{"formula": "Ba2Sr2Se3Te", "sg": "Pmmm", "case": "+1% biaxial strain in the (001) plane", "xc": "PBEsol", "volume [Å³ per atom]": 35.0}
{"formula": "CdAsP", "sg": "C2", "case": "at 0.5 GPa", "xc": "PBEsol", "volume [Å³ per atom]": 20.4}
{"formula": "FeCo3Pt", "sg": "P21/m", "case": "-0.75% biaxial strain in the (001) plane", "xc": "PBEsol", "volume [Å³ per atom]": 11.6}
{"formula": "KAgPbSe2", "sg": "P2/c", "xc": "r²SCAN", "volume [Å³ per atom]": 32.8}
{"formula": "Ti4CoCu3", "sg": "I4mm", "case": "+1.6% biaxial strain in the (001) plane", "xc": "PBEsol", "volume [Å³ per atom]": 13.7}
{"formula": "CaPb2Nb3O9", "sg": "P-3m1", "xc": "r²SCAN", "volume [Å³ per atom]": 13.2}
{"formula": "demicheleite-(I) (bismuth sulfoiodide)", "xc": "PET-MAD-S 1.6+D3(BJ) (machine-learned potential)", "volume [Å³ per atom]": 31.0, "measured": "volume = 29.62 Å³/atom (diffraction)"}
{"formula": "Be2Ge2P3Bi", "sg": "C2", "xc": "LDA", "volume [Å³ per atom]": 19.0}
{"formula": "HfNb3O8", "sg": "R-3m", "case": "-2% biaxial strain in the (0001) plane", "xc": "PET-OMAD-S (machine-learned potential)", "volume [Å³ per atom]": 10.0}
{"formula": "HMnOCl", "sg": "Cmc21", "xc": "SevenNet-l3i5 (machine-learned potential)", "volume [Å³ per atom]": 15.0}
{"formula": "Sc2Pt6B", "sg": "Fm-3m", "xc": "r²SCAN", "volume [Å³ per atom]": 15.3}
{"formula": "PbSrTi2O6", "sg": "P4/mmm", "case": "at 6 GPa", "xc": "r²SCAN", "volume [Å³ per atom]": 11.8}
{"formula": "HfTa2VO8", "sg": "C222", "case": "at 12 GPa", "xc": "PBEsol", "volume [Å³ per atom]": 11.7}
{"formula": "CaBi2HfO6", "sg": "P-6m2", "xc": "PBEsol", "volume [Å³ per atom]": 15.4}
{"formula": "CaScAuSe3", "sg": "P21/m", "xc": "r²SCAN", "volume [Å³ per atom]": 22.9}
{"formula": "CaIr2In2", "sg": "I4/mmm", "case": "started as Fmmm", "xc": "rMS-RPBEl", "volume [Å³ per atom]": 21.8}
{"formula": "ordered In0.4Al0.6P", "sg": "R3m", "case": "-2% biaxial strain in the (0001) plane", "xc": "PBEsol", "volume [Å³ per atom]": 21.7}
{"formula": "AlNi", "sg": "C2/m", "case": "+1.5% biaxial strain in the (001) plane", "xc": "r²SCAN", "volume [Å³ per atom]": 12.9, "measured": "unstrained AlNi (Pm-3m): volume = 11.96 Å³/atom (diffraction)"}
{"formula": "Co2Ga2Se5", "sg": "P-3m1", "case": "at 3 GPa", "xc": "r2SCAN+rVV10", "volume [Å³ per atom]": 19.4}
{"formula": "Zr2CrAg", "sg": "P4/mmm", "case": "+1% biaxial strain in the (001) plane", "xc": "PBEsol", "volume [Å³ per atom]": 18.0}
{"formula": "TaAl5", "sg": "R32", "xc": "LDA", "volume [Å³ per atom]": 15.7}
{"formula": "Co7Ag", "sg": "Fmm2", "case": "+1% biaxial strain in the (001) plane", "xc": "PBEsol", "volume [Å³ per atom]": 11.3}
{"formula": "Ni5Au", "sg": "P4/mmm", "xc": "PET-OMat-S (machine-learned potential)", "volume [Å³ per atom]": 12.0}
{"formula": "LaAgGa", "sg": "P63/mmc", "xc": "r²SCAN", "volume [Å³ per atom]": 24.2}